According to DFT (r2SCAN), tetragonal BaO2 in I4/mmm (+1.5% uniaxial strain along [001]) has a volume per atom of 16.8 Å³ per atom. Experimentally, unstrained BaO2 (I4/mmm) has a volume of 16.52 Å³/atom (diffraction).
According to r2SCAN+D3(BJ), Au1 Ga1 S1 Se1 in C2, no. 5 has a volume per atom of 24.5 Å³ per atom.
At the N12-SX level, Cd2 Ir1 in Fm-3m, no. 225 shows a volume per atom of 21.4 Å³ per atom.
At the DFT (PBEsol) level, Ba1 Bi1 Hg1 Na1 in F-43m, no. 216 shows a volume per atom of 32.0 Å³ per atom.
At the BEEF-vdW level, WRu5Si4 in P4/mmm shows a volume per atom of 13.1 Å³ per atom.
At the TPSS level, Ag2 Ca1 La1 in Fm-3m, no. 225 shows a volume per atom of 26.2 Å³ per atom.
According to SCAN, Ag1 In1 Pt1 Sc1 in F-43m, no. 216 has a volume per atom of 17.8 Å³ per atom.
According to GFN1-xTB (tight binding), In4AlP3As2 in R3m has a volume per atom of 25.8 Å³ per atom.